How well do first-principles methods describe Er(SeO3)Cl (Pnma)?

Volume: measured: 17.99 Å³/atom (diffraction); 18.20 Å³/atom (diffraction) | calculated: DFT (PBEsol) 17.92 Å³/atom; DFT (r2SCAN) 18.08 Å³/atom; SevenNet-l3i5 (machine-learned potential) 18.9 Å³/atom